Task: estimate the PBEsol result for LaPtNiSi2 (space group I4mm).
Answer: lattice constant a 4.169 Å, unit-cell parameter c 9.804 Å, mass per unit volume 8.746 g/cm3 and avg. NN distance rNN 2.513 Å

Task: estimate the SCAN result for GeSi2C2Sn (space group Cm).
Answer: DOS near EF (about ±0.2 eV) 0.051 states/eV per atom

Task: estimate the PET-OMat-S (machine-learned potential) result for CrMnSi2 (space group Pmn21).
Answer: minimum optical phonon frequency ω_min at the Γ point (imaginary modes negative) 127.3 1/cm

Task: estimate the PET-OMat-S (machine-learned potential) result for Sn2GeTe3 (space group P-3m1) (+2.4% shear strain between [1-100] and [0001]).
Answer: elastic strain energy 2.308 meV atom⁻¹ and tangential stress 0.995 GPa

Q: What does PBE give for LaFeSe3 (space group Pm-3m) (on the lattice of LaFeS3)?
A: The theoretical bandgap energy is 0.00 eV.

Task: estimate the PBE result for Mo4SSe7 (space group P3m1) (+0.5% biaxial strain in the (0001) plane).
Answer: theoretical minimum direct band gap 0.967 eV

Task: estimate the PBEsol result for BaSr3Si4N8 (space group Cm) (+3% biaxial strain in the (001) plane, other dimensions held).
Answer: avg. NN distance rNN 1.973 Å, shortest Sr nearest-neighbour distance 2.608 Å and distance from strontium to the furthest atom in its first coordination sphere 2.955 Å

In the lab, PbSnO3 (Fd-3m) at ambient pressure shows a volume of 15.39 Å³/atom (diffraction).
Task: estimate the revTPSS result for cubic perovskite lead metastannate (at 4 GPa).
Answer: cell volume per atom 13.3 Å³ per atom